{"formula": "half-Heusler BiAuCa", "xc": "vdW-DF-cx", "remark": "doubtful: it includes the strain energy of another functional's geometry", "heat of formation [eV atom⁻¹]": -0.73}
{"formula": "monoclinic ordered In0.25Ga0.75As0.5Sb0.5", "sg": "Cm, #8", "xc": "HSE06", "heat of formation [eV atom⁻¹]": -0.28}
{"formula": "monoclinic Pd2CoSe4", "sg": "C2/m, #12", "xc": "PBEsol", "heat of formation [eV atom⁻¹]": -0.30}
{"formula": "tetragonal Ag4Au", "sg": "I4/mmm, #139", "xc": "PBEsol", "heat of formation [eV atom⁻¹]": -0.03}
{"formula": "tetragonal Ti4Eu3BaO10", "sg": "I4/mmm, #139", "xc": "HSE06", "remark": "doubtful: it includes the strain energy of another functional's geometry", "heat of formation [eV atom⁻¹]": -2.95}
{"formula": "cubic NbHfPbBaO6", "sg": "F-43m, #216", "xc": "PBEsol", "heat of formation [eV atom⁻¹]": -2.79}
{"formula": "tetragonal Ni4PdPtFe6", "sg": "P4mm, #99", "xc": "HSE06", "remark": "doubtful: it includes the strain energy of another functional's geometry", "heat of formation [eV atom⁻¹]": -0.22}
{"formula": "trigonal GeSe2", "sg": "P3121, #152", "xc": "HSE06", "heat of formation [eV atom⁻¹]": -0.22, "lab value": "GeSe2 (phase not stated): formation enthalpy -0.32198 eV/atom (298.15 K)"}
{"formula": "monoclinic FeKCl4", "sg": "P21/c, #14", "xc": "r²SCAN", "heat of formation [eV atom⁻¹]": -1.56}
{"formula": "rhombohedral ordered K0.5Li0.5TaO3", "sg": "R3, #146", "xc": "PBEsol", "heat of formation [eV atom⁻¹]": -2.72}
{"formula": "trigonal Cs4SeSO6", "sg": "P3m1, #156", "xc": "PBEsol", "heat of formation [eV atom⁻¹]": -1.67}
{"formula": "CsAgS3", "sg": "C2/c", "xc": "r²SCAN", "heat of formation [eV atom⁻¹]": -0.56}
{"formula": "TiNbSi4", "sg": "F222", "xc": "PET-OMAD-S (machine-learned potential)", "heat of formation [eV atom⁻¹]": -0.67}
{"formula": "monoclinic Ga3BNP3", "sg": "Cm, #8", "xc": "vdW-DF2", "heat of formation [eV atom⁻¹]": -0.23}
{"formula": "IrPt3", "sg": "Pm-3m", "xc": "HSE06", "remark": "doubtful: it includes the strain energy of another functional's geometry", "heat of formation [eV atom⁻¹]": 0.09}
{"formula": "monoclinic ordered MoS1.4Se0.2Te0.4", "sg": "Cm, #8", "xc": "r²SCAN+D3(BJ)", "heat of formation [eV atom⁻¹]": -0.87}
{"formula": "La2Sb", "sg": "P4/nmm", "xc": "LDA", "remark": "doubtful: it includes the strain energy of another functional's geometry", "heat of formation [eV atom⁻¹]": -0.88, "lab value": "La2Sb (I4/mmm): formation enthalpy -293.8 kJ/mol (300 K, direct-reaction isoperibol calorimetry)"}
{"formula": "Ca5Ga", "sg": "P4/mmm", "xc": "PET-MAD-S 1.6 (machine-learned potential)", "heat of formation [eV atom⁻¹]": -0.16}
{"formula": "rhombohedral Ga3Ni4Mg", "sg": "R-3m, #166", "xc": "SevenNet-l3i5 (machine-learned potential)", "heat of formation [eV atom⁻¹]": -0.37}
{"formula": "Mo3Ru2Ni", "sg": "P-6m2", "xc": "HSE06", "remark": "doubtful: it includes the strain energy of another functional's geometry", "heat of formation [eV atom⁻¹]": 0.18}
{"formula": "CuAg3Mo2Te8", "sg": "F222", "xc": "LDA", "remark": "doubtful: it includes the strain energy of another functional's geometry", "heat of formation [eV atom⁻¹]": 0.14}
{"formula": "tetragonal AlPd3", "sg": "P4/mbm, #127", "xc": "PBEsol", "heat of formation [eV atom⁻¹]": -0.65}
{"formula": "Rh3Ni4", "sg": "I4/mmm", "xc": "r²SCAN", "heat of formation [eV atom⁻¹]": 0.04}
{"formula": "SrCa2Zn2", "sg": "P4/mbm", "xc": "LDA", "heat of formation [eV atom⁻¹]": -0.16}
{"formula": "cubic ZnCoRhTi", "sg": "F-43m, #216", "xc": "r²SCAN+rVV10", "heat of formation [eV atom⁻¹]": -0.55}
{"formula": "cubic RuCa2H6", "sg": "Fm-3m, #225", "xc": "WC", "heat of formation [eV atom⁻¹]": -0.76}
{"formula": "tetragonal Ga3Cu4Ca2Si", "sg": "P-4m2, #115", "xc": "HSE06", "heat of formation [eV atom⁻¹]": -0.28}
{"formula": "monoclinic Al3In3As2Sb4", "sg": "Cm, #8", "xc": "PBEsol", "heat of formation [eV atom⁻¹]": -0.11}
{"formula": "monoclinic ordered Mo2As2.5P0.5", "sg": "Cm, #8", "xc": "HSE06", "remark": "doubtful: it includes the strain energy of another functional's geometry", "heat of formation [eV atom⁻¹]": -0.30}
{"formula": "TbRh2Ge2", "sg": "I4/mmm", "xc": "r²SCAN", "heat of formation [eV atom⁻¹]": -0.97}
{"formula": "Ag2In2STe3", "sg": "C2", "xc": "TM", "remark": "doubtful: this method may have relaxed the cell to another structure than the given one", "heat of formation [eV atom⁻¹]": -0.22}
{"formula": "orthorhombic TaCuAgLiTe4", "sg": "P222, #16", "xc": "PBEsol", "heat of formation [eV atom⁻¹]": -0.33}